Calculations on ordered Sr0.25Ca0.75Te (space group #65) with r²SCAN+rVV10 (remark: without LO-TO splitting) yield a top zone-centre optical mode of 213 cm^-1.

Calculations on Ca2SF2 (space group #164) (evaluated at temperature T = 300 K) with r²SCAN yield a phonon frequency below which 50% of the heat is carried for a grain size of 100 nm of 124 cm^-1 and a phonon frequency below which 90% of the heat is carried for a grain size of 100 nm of 239 cm^-1.

Calculations on CuGaS2 (space group #31) with HSE06 + spin-orbit coupling yield an intrinsic electrical conductivity divided by the relaxation time at 600 K of 0.0035 ×10¹⁸ per Ω m s and an intrinsic electrical conductivity divided by the relaxation time at 900 K of 0.063 ×10¹⁸ per Ω m s.

With r²SCAN+U+rVV10, we obtain for Cs2MoBrCl5 (space group #107) a largest phonon frequency in the Brillouin zone of 348 cm^-1, a highest long-wavelength LO phonon frequency ωLO of 348 cm^-1, a phonon band centre of 139 cm^-1, an equivalent Debye temperature for the first phonon frequency moment of 266 K, a maximum phonon gap width Δω_max of 47 cm^-1 and a zero-point vibrational energy of 25.8 meV/atom.

Calculations on BiO2 (space group #15) with r²SCAN yield a hole Fröhlich mass of 2.8 mₑ and an electron Fröhlich mass of 0.80 mₑ.

Calculations on negative charge carriers (e⁻) in LiBaSb (space group #194) with r²SCAN + spin-orbit coupling (remark: The undoped crystal's own electrons and holes change the coefficient by 10 μV/K or more up to 10¹⁸ per cm³ at 900 K, and the second set's often at heavier doping and lower temperature too. Those values hang on the gap, and on giving electrons and holes the same relaxation time. r2SCAN usually makes a gap too narrow. HSE06 gives these bands a gap of 1.04 eV) yield a S (900 K, doping 1e+18 cm⁻³) of -529 μV K⁻¹, a S (900 K, doping 1e+19 cm⁻³) of -470 μV K⁻¹, a S (900 K, doping 1e+20 cm⁻³) of -279 μV K⁻¹ and a S (900 K, doping 1e+21 cm⁻³) of -120 μV K⁻¹.

Calculations on MgTe6O13 (space group R-3) with r²SCAN yield a lattice vibrational free energy at 50 K of 61 meV/atom, a lattice vibrational free energy at 100 K of 59 meV/atom, a lattice vibrational free energy at 200 K of 48 meV/atom, a lattice vibrational free energy at 298 K of 28 meV/atom, a lattice vibrational free energy at 600 K of -68 meV/atom and a lattice vibrational free energy at 1000 K of -251 meV/atom.

Calculations on Nb2S9 (space group #2) (evaluated at temperature T = 300 K) with r²SCAN+rVV10 yield a cubic-to-harmonic force ratio in percent at classical thermal displacements of 16, a percent 4-phonon contribution to τ⁻¹ of heat-carrying phonons of 16 and a percentage of lattice thermal conductivity from wave-like tunnelling of 6.

Calculations on AgAlTe2 (space group #31) (evaluated at temperature T = 300 K) with r²SCAN+rVV10 yield a κph of 1.1 W/m-K, an isotope-pure lattice thermal conductivity (LTC) of 1.1 W/m-K, a phonon thermal conductivity for a grain size of 100 nm of 0.77 W/m-K, a thermal diffusivity of the lattice of 0.87 mm²/s, a volumetric specific heat at constant volume of 1.29 MJ/(m³ K) and a heat-capacity-weighted anharmonic phonon linewidth as a percentage of frequency of 5.0.

In experiments on PtTe2 (P-3m1), the plasma energy is 3.43 eV (in the basal plane, at 10 K, from infrared reflectivity, on a single crystal). Calculations on PtTe2 (space group #164) with r²SCAN yield a plasma energy ħω_p of 3.5 eV, a ⟨v_F²⟩^(1/2) of 0.58 ×10⁶ m/s, a total density of states at EF (spin up + spin down) of 0.37 per eV per atom, an electron–phonon mass-enhancement parameter λ of 0.34, a transport electron-phonon coupling constant of 0.36 and a λtr-weighted median phonon energy of 13 meV.

With r²SCAN, we obtain for RbBS3 (space group #14) (evaluated at temperature T = 600 K) a phononic part of the thermal conductivity for heat flow along the crystallographic a axis of 0.36 W/m-K, a κph ∥ b of 0.34 W/m-K and a c-axis lattice thermal conductivity of 1.1 W/m-K.

With r²SCAN, we obtain for ThZr2F12 (space group C2/m) a highest LO frequency of the IR-active modes of 629 cm^-1.